{"compound": "SnSiO4", "space_group": "C2, #5", "method": "MACE-MPA-0 (machine-learned potential)", "remark": "without LO-TO splitting", "highest Γ-point phonon frequency [cm^-1]": 1105}
{"compound": "GaAlP2", "space_group": "P3m1, #156", "method": "DFT-PBEsol", "remark": "without LO-TO splitting", "highest Γ-point phonon frequency [cm^-1]": 436}
{"compound": "In4PAs3", "space_group": "P-43m", "method": "GFN1-xTB (tight binding)", "remark": "without LO-TO splitting", "highest Γ-point phonon frequency [cm^-1]": 320}
{"compound": "aluminum orthotantalate", "space_group": "I4_1/amd, #141", "method": "PET-OMAD-S (machine-learned potential)", "remark": "without LO-TO splitting", "highest Γ-point phonon frequency [cm^-1]": 951}
{"compound": "titanium orthosilicate", "space_group": "F-43m, #216", "method": "LDA+U", "remark": "without LO-TO splitting", "highest Γ-point phonon frequency [cm^-1]": 1075}
{"compound": "tungstic oxide", "space_group": "Pm-3m, #221", "system": "-0.75% biaxial strain parallel to (110)", "method": "DFT-PBE", "remark": "without LO-TO splitting", "highest Γ-point phonon frequency [cm^-1]": 597}
{"compound": "α-plumbous oxide", "space_group": "P4/nmm, #129", "system": "+1.5% biaxial strain parallel to (001)", "method": "rev-vdW-DF2", "remark": "without LO-TO splitting", "highest Γ-point phonon frequency [cm^-1]": 374}
{"compound": "Ge3Sb4", "space_group": "P6_3/m, #176", "method": "PET-OMat-S (machine-learned potential)", "remark": "without LO-TO splitting", "highest Γ-point phonon frequency [cm^-1]": 202}
{"compound": "MgZnAl4Te8", "space_group": "F-43m", "method": "MACE-MPA-0 (machine-learned potential)", "remark": "without LO-TO splitting", "highest Γ-point phonon frequency [cm^-1]": 295}
{"compound": "Hg4TeSe2S", "space_group": "P-42m, #111", "method": "Stillinger-Weber (force field)", "remark": "without LO-TO splitting", "highest Γ-point phonon frequency [cm^-1]": 325}
{"compound": "MnFe6Pd", "space_group": "P4/mmm, #123", "method": "MACE-MPA-0 (machine-learned potential)", "remark": "without LO-TO splitting", "highest Γ-point phonon frequency [cm^-1]": 259}
{"compound": "Ge2SiC", "space_group": "P-6m2, #187", "method": "DFT (LDA)", "remark": "without LO-TO splitting", "highest Γ-point phonon frequency [cm^-1]": 505}
{"compound": "TlInP2", "space_group": "R3m", "method": "DFT (LDA)", "remark": "without LO-TO splitting", "highest Γ-point phonon frequency [cm^-1]": 322}
{"compound": "zinc-blende cadmium(II) sulfide", "space_group": "F-43m, #216", "method": "AM05", "remark": "without LO-TO splitting", "highest Γ-point phonon frequency [cm^-1]": 234, "experiment": "CdS (F-43m): highest zone-centre phonon = 246 cm⁻¹ (film, 4.1 nm, 100 K, in situ resonant Raman)"}
{"compound": "HfW3C2N2", "space_group": "Pmm2, #25", "method": "PET-OMat-S (machine-learned potential)", "remark": "without LO-TO splitting", "highest Γ-point phonon frequency [cm^-1]": 706}
{"compound": "HfSnSi2O8", "space_group": "I-4m2", "method": "SevenNet-0+D3(BJ) (machine-learned potential)", "remark": "without LO-TO splitting", "highest Γ-point phonon frequency [cm^-1]": 985}
{"compound": "half-Heusler NbCoSb", "method": "DFT-PBEsol", "remark": "without LO-TO splitting", "highest Γ-point phonon frequency [cm^-1]": 232}
{"compound": "W2MoSi6", "space_group": "C2/m, #12", "system": "+0.5% biaxial strain parallel to (010)", "method": "MACE-MPA-0 (machine-learned potential)", "remark": "without LO-TO splitting", "highest Γ-point phonon frequency [cm^-1]": 393}
{"compound": "CsCl-type CsAu", "space_group": "Pm-3m", "method": "CHGNet 0.3.0 (machine-learned potential)", "remark": "without LO-TO splitting", "highest Γ-point phonon frequency [cm^-1]": 26}
{"compound": "AgLiCl2", "space_group": "R-3m, #166", "system": "[0001] axis strained by +1%, remaining dimensions unchanged", "method": "DFT-PBEsol", "remark": "without LO-TO splitting", "highest Γ-point phonon frequency [cm^-1]": 275}
{"compound": "LaOs4Bi12", "space_group": "Im-3, #204", "method": "PET-MAD-S 1.6 (machine-learned potential)", "remark": "without LO-TO splitting", "highest Γ-point phonon frequency [cm^-1]": 171}
{"compound": "Sc2SnSiO7", "space_group": "Cm", "method": "SevenNet-l3i5 (machine-learned potential)", "remark": "without LO-TO splitting", "highest Γ-point phonon frequency [cm^-1]": 1026}
{"compound": "Al4P2AsSb", "space_group": "Pmm2, #25", "system": "uniaxial strain ∥ [001]: +1.5%", "method": "DFT-PBEsol", "remark": "without LO-TO splitting", "highest Γ-point phonon frequency [cm^-1]": 396}
{"compound": "AgAlSi2N4", "space_group": "I-4", "method": "PET-OMAD-S+D3(BJ) (machine-learned potential)", "remark": "without LO-TO splitting", "highest Γ-point phonon frequency [cm^-1]": 885}
{"compound": "SnGe9", "space_group": "R3m, #160", "method": "MACE-MPA-0 (machine-learned potential)", "remark": "without LO-TO splitting", "highest Γ-point phonon frequency [cm^-1]": 266}
{"compound": "Mo2SSe2Te", "space_group": "P3m1, #156", "system": "+1.5% (0001) biaxial strain, out-of-plane dimension fixed", "method": "PBE+D3(BJ)", "remark": "without LO-TO splitting", "highest Γ-point phonon frequency [cm^-1]": 410}
{"compound": "CaSc2SnO6", "space_group": "R-3", "method": "SevenNet-l3i5 (machine-learned potential)", "remark": "without LO-TO splitting", "highest Γ-point phonon frequency [cm^-1]": 649}
{"compound": "Li2AuIn", "space_group": "F-43m, #216", "system": "at 5 GPa", "method": "DFT-PBE", "remark": "without LO-TO splitting", "highest Γ-point phonon frequency [cm^-1]": 404}
{"compound": "c-boron monophosphide", "method": "SCAN", "remark": "without LO-TO splitting", "highest Γ-point phonon frequency [cm^-1]": 835, "experiment": "highest zone-centre phonon = 794 cm⁻¹ (zinc blende, 300 K, Raman scattering)"}
{"compound": "TiW", "space_group": "Cmmm, #65", "system": "[010] axis strained by +3%, remaining dimensions unchanged", "method": "PET-MAD-S 1.6 (machine-learned potential)", "remark": "without LO-TO splitting", "highest Γ-point phonon frequency [cm^-1]": 227}
{"compound": "Mo2Se3Te", "space_group": "P3m1", "system": "-0.8% biaxial strain in the (0001) plane", "method": "PBE+D3(BJ)", "remark": "without LO-TO splitting", "highest Γ-point phonon frequency [cm^-1]": 345}
{"compound": "ZnCdTe2", "space_group": "P-4m2, #115", "system": "+3.6% biaxial strain parallel to (001)", "method": "bond-order (force field)", "remark": "without LO-TO splitting", "highest Γ-point phonon frequency [cm^-1]": 229}